The (110) surface of Zr3Fe2Rh (P4/mmm) (9.0 Å film) was studied in PBEsol, where its work function φ equals 4.13 eV.

Within SOGGA, a (001) film of Fe₂PdNi₆ (about 7 Å thick (on the ordered crystal's own axes), with Pt for the outermost Ni) is found to have a work function φ of 4.86 eV.

a (100)-oriented ThPt₂B₂C surface (I4/mmm, No. 139) (5.7 Å film) was studied in r²SCAN+SOC, where its work function φ equals 4.31 eV.

Within LDA, a (110)-oriented Y₅PtZn₄ surface (P4/mmm, No. 123) (5.0 Å film) is found to have a work function φ of 2.72 eV.

Within r2SCAN, a (001)-oriented TaPt₂ surface (Pnma, No. 62) (17.0 Å film) is found to have a work function φ of 4.15 eV.

a (001)-oriented YRu₄Sn₆ surface (I-42m, No. 121) (9.8 Å film) was studied in HSE06, where its work function φ equals 4.78 eV.

Within r²SCAN+SOC, a (10-11)-oriented ZrTa₂Ir₂Ga₂ surface (R-3m, No. 166) (7.4 Å film) is found to have a work function φ of 4.67 eV.

a (100)-oriented SrPtAgGa₂ surface (P4/nmm, No. 129) (8.8 Å film) was studied in HSE06, where its work function φ equals 3.59 eV.

Within PBEsol, the (010) surface of ZnP2 (Pna21) (5.1 Å film) is found to have a work function φ of 4.89 eV.

Within r²SCAN+rVV10, a (001)-oriented Hf₂Sb surface (I4/mmm, No. 139) (18.9 Å film) is found to have a work function φ of 4.27 eV.

Within optB88-vdW, a (010)-oriented Sc₂Ru₃Al surface (Cmmm, No. 65) (19.7 Å film) is found to have a work function φ of 4.45 eV.

Within r2SCAN, the (010) surface of AgCuO2 (P21/c) (9.8 Å film) is found to have a work function φ of 5.80 eV.

Within HISS, the (001) surface of triclinic IrTe2 (P-1) (8.5 Å film) is found to have a work function φ of 5.28 eV. Measurements on IrTe2 (P-3m1) find a work function of 5.3 eV (single crystal, (001) face, 298 K, photoemission secondary-electron edge).

Within r²SCAN+SOC, a (010)-oriented Y₃Au₂Zn₃ surface (Cmcm, No. 63) (10.3 Å film) is found to have a work function φ of 3.13 eV.

Within r²SCAN+SOC, a (010)-oriented Pt₅In surface (C2/m, No. 12) (8.5 Å film) is found to have a work function φ of 5.20 eV.

Within optB88-vdW, a (010)-oriented SnPtO₄ surface (Cmmm, No. 65) (6.6 Å film) is found to have a work function φ of 6.53 eV.

A (10-10) film of TiCoGe (about 10 Å thick (on the ordered crystal's own axes)) was studied in HSE06, where its work function φ equals 4.74 eV.

A (10-10) film of LaRhGa (about 12 Å thick (on the ordered crystal's own axes)) was studied in HSE12s, where its work function φ equals 2.58 eV.

a (10-11)-oriented Ag₅Cu₄ surface (P-3m1, No. 164) (9.5 Å film) was studied in HSE06, where its work function φ equals 4.18 eV.

Within r²SCAN+D4, a (100)-oriented InBi₃Te₄ surface (I4/mmm, No. 139) (16.0 Å film) is found to have a work function φ of 3.92 eV.

Within WC, a (11-20) film of VTlF2 (about 10 Å thick (on the ordered crystal's own axes)) is found to have a work function φ of 2.79 eV.

a (001)-oriented Nb₅In₂ surface (C2/m, No. 12) (14.7 Å film) was studied in PBEsol, where its work function φ equals 3.93 eV.

a (100)-oriented Zr₄NbN₄ surface (I4/m, No. 87) (14.1 Å film) was studied in r2SCAN, where its work function φ equals 2.48 eV.

The (100) surface of Ti2NbB4 (Immm) (7.6 Å film) was studied in PBEsol, where its work function φ equals 4.01 eV.

Within r²SCAN+D3(BJ), a (100)-oriented YNbSi surface (P4/nmm, No. 129) (9.9 Å film) is found to have a work function φ of 3.66 eV.

a (101)-oriented Mo₄BSi surface (P4/mcc, No. 124) (9.2 Å film) was studied in HSE12s, where its work function φ equals 4.25 eV.

The (10-11) surface of Pt2Au3 (R-3m) (9.8 Å film) was studied in HSE06, where its work function φ equals 5.34 eV.

A (110) film of ordered Sr₀.₅Ca₀.₅Ag (about 11 Å thick, with Ba for the outermost Ca) was studied in BEEF-vdW, where its work function φ equals 2.57 eV.

a (10-10)-oriented ScAgSn surface (P6₃mc, No. 186) (3.9 Å film) was studied in LDA, where its work function φ equals 4.42 eV.

a (010)-oriented NbW₃Mo₈ surface (Cmmm, No. 65) (9.4 Å film) was studied in PBEsol, where its work function φ equals 4.21 eV.

Within HISS, a (100)-oriented SrIr₂Ge₂ surface (I4/mmm, No. 139) (6.3 Å film) is found to have a work function φ of 3.94 eV.

Within LDA, a (001)-oriented TiNiCu₂ surface (P4/nmm, No. 129) (10.4 Å film) is found to have a work function φ of 4.99 eV.